First-principles data

We ran r²SCAN on GaPt2ScSr [I-4m2] and found that its modulus of rigidity is 28.6 GPa, its modulus of elasticity is 78.0 GPa, its transverse contraction ratio is 0.37, its crystallographic density Dx is 9.26 g/cm3, its bulk modulus B is 95.8 GPa and its AU is 0.39.

We ran r²SCAN on MgHf2Ni9 [P4/mmm] and found that its modulus of rigidity is 91.8 GPa, its modulus of elasticity is 235 GPa, its transverse contraction ratio is 0.28, its crystallographic density Dx is 10.2 g/cm3, its bulk modulus B is 180 GPa and its AU is 0.48.

We ran r2SCAN+rVV10 on Rb3VS4 [Pnma] and found that its modulus of rigidity is 9.2 GPa, its modulus of elasticity is 24.1 GPa, its transverse contraction ratio is 0.31, its crystallographic density Dx is 3.04 g/cm3, its bulk modulus B is 21.3 GPa and its AU is 0.15.

We ran r2SCAN+rVV10 on Cs3I5Zn [Pnma] and found that its modulus of rigidity is 6.2 GPa, its modulus of elasticity is 15.9 GPa, its transverse contraction ratio is 0.28, its crystallographic density Dx is 4.40 g/cm3, its bulk modulus B is 11.9 GPa and its AU is 0.31.

We ran r²SCAN on Au4GaMg5 [P4/mmm] and found that its modulus of rigidity is 30.5 GPa, its modulus of elasticity is 81.5 GPa, its transverse contraction ratio is 0.33, its crystallographic density Dx is 9.18 g/cm3, its bulk modulus B is 81.8 GPa and its AU is 2.6.

When Ag2CdS2Se2Si [Fmm2] is calculated with r²SCAN, the modulus of rigidity is 15.6 GPa, the modulus of elasticity is 43.0 GPa, the transverse contraction ratio is 0.38, the crystallographic density Dx is 5.01 g/cm3, the bulk modulus B is 58.3 GPa and the AU is 0.58.

When La3Ni2O7 (bilayer Ruddlesden-Popper (2222), Cmcm) is measured, the bulk modulus is 143.6 GPa (single crystal, high-pressure single-crystal XRD). We ran r2SCAN+U on tetragonal bilayer Ruddlesden–Popper La3Ni2O7 and found that its modulus of rigidity is 83.0 GPa, its modulus of elasticity is 215 GPa, its transverse contraction ratio is 0.29, its crystallographic density Dx is 7.13 g/cm3, its bulk modulus B is 173 GPa and its AU is 0.15.

We ran r²SCAN on CCo2PSc [Cmcm] and found that its modulus of rigidity is 94.2 GPa, its modulus of elasticity is 245 GPa, its transverse contraction ratio is 0.30, its crystallographic density Dx is 5.92 g/cm3, its bulk modulus B is 202 GPa and its AU is 0.35.

When AgGa2Sc3 [P4/mmm] is calculated with r²SCAN, the modulus of rigidity is 27.3 GPa, the modulus of elasticity is 74.2 GPa, the transverse contraction ratio is 0.36, the crystallographic density Dx is 5.54 g/cm3, the bulk modulus B is 85.8 GPa and the AU is 14.

We ran r²SCAN on Ba2O6PdTe [C2/m] and found that its modulus of rigidity is 32.5 GPa, its modulus of elasticity is 88.3 GPa, its transverse contraction ratio is 0.36, its crystallographic density Dx is 6.71 g/cm3, its bulk modulus B is 103 GPa and its AU is 1.6.

We ran r²SCAN on PdRu2Sc3 [P4/mmm] and found that its modulus of rigidity is 60.3 GPa, its modulus of elasticity is 158 GPa, its transverse contraction ratio is 0.31, its crystallographic density Dx is 7.33 g/cm3, its bulk modulus B is 140 GPa and its AU is 0.35.

When V9Ir [C2/m] is calculated with r²SCAN, the modulus of rigidity is 52.1 GPa, the modulus of elasticity is 145 GPa, the transverse contraction ratio is 0.39, the crystallographic density Dx is 8.17 g/cm3, the bulk modulus B is 218 GPa and the AU is 0.86.

When CuIn4PtSr2 [Amm2] is calculated with r²SCAN, the modulus of rigidity is 28.2 GPa, the modulus of elasticity is 71.6 GPa, the transverse contraction ratio is 0.27, the crystallographic density Dx is 7.55 g/cm3, the bulk modulus B is 48.5 GPa and the AU is 0.85.

When Nb3Se4 [P63/m] is calculated with r²SCAN, the modulus of rigidity is 45.2 GPa, the modulus of elasticity is 113 GPa, the transverse contraction ratio is 0.25, the crystallographic density Dx is 6.41 g/cm3, the bulk modulus B is 73.7 GPa and the AU is 0.53.

When Ag2Au3Ga2 [C2/m] is calculated with r²SCAN, the modulus of rigidity is 21.8 GPa, the modulus of elasticity is 61.1 GPa, the transverse contraction ratio is 0.40, the crystallographic density Dx is 12.9 g/cm3, the bulk modulus B is 91.3 GPa and the AU is 1.3.

We ran r²SCAN on Ag6Cu [I4/mmm] and found that its modulus of rigidity is 30.5 GPa, its modulus of elasticity is 83.6 GPa, its transverse contraction ratio is 0.37, its crystallographic density Dx is 10.2 g/cm3, its bulk modulus B is 109 GPa and its AU is 1.5.

When AgCa2CuF8 [P-1] is calculated with r²SCAN, the modulus of rigidity is 32.1 GPa, the modulus of elasticity is 82.4 GPa, the transverse contraction ratio is 0.29, the crystallographic density Dx is 4.21 g/cm3, the bulk modulus B is 62.7 GPa and the AU is 0.65.

We ran r²SCAN on Fe2Pd7Pt2 [P-1] and found that its modulus of rigidity is 66.0 GPa, its modulus of elasticity is 178 GPa, its transverse contraction ratio is 0.35, its crystallographic density Dx is 12.9 g/cm3, its bulk modulus B is 196 GPa and its AU is 0.96.

We ran r²SCAN on Li4O18 [P21/c] and found that its modulus of rigidity is 4.2 GPa, its modulus of elasticity is 11.2 GPa, its transverse contraction ratio is 0.34, its crystallographic density Dx is 1.68 g/cm3, its bulk modulus B is 9.8 GPa and its AU is 6.4.

Experiment gives BiO4V (C2/c) a bulk modulus of 150 GPa. Experiment gives BiO4V (pucherite, Pbcn) a density of 6.57 g/cm³ (calculated from X-ray cell). We ran r²SCAN on BiO4V [Cmcm] and found that its modulus of rigidity is 28.4 GPa, its modulus of elasticity is 73.7 GPa, its transverse contraction ratio is 0.30, its crystallographic density Dx is 5.59 g/cm3, its bulk modulus B is 50.5 GPa and its AU is 1.7.

We ran r²SCAN on FePtRh2 [I-4m2] and found that its modulus of rigidity is 110 GPa, its modulus of elasticity is 286 GPa, its transverse contraction ratio is 0.30, its crystallographic density Dx is 13.7 g/cm3, its bulk modulus B is 239 GPa and its AU is 0.73.

We ran r²SCAN on AlMgZr [P-62m] and found that its modulus of rigidity is 66.6 GPa, its modulus of elasticity is 159 GPa, its transverse contraction ratio is 0.19, its crystallographic density Dx is 3.97 g/cm3, its bulk modulus B is 86.3 GPa and its AU is 0.43.

We ran r2SCAN+rVV10 on hexagonal Sb2Te [P-3m1] and found that its modulus of rigidity is 23.3 GPa, its modulus of elasticity is 57.4 GPa, its transverse contraction ratio is 0.23, its crystallographic density Dx is 6.46 g/cm3, its bulk modulus B is 32.0 GPa and its AU is 3.1.

When Li2O7W2 [P-1] is calculated with r²SCAN, the modulus of rigidity is 29.8 GPa, the modulus of elasticity is 77.3 GPa, the transverse contraction ratio is 0.30, the crystallographic density Dx is 6.03 g/cm3, the bulk modulus B is 61.9 GPa and the AU is 1.6.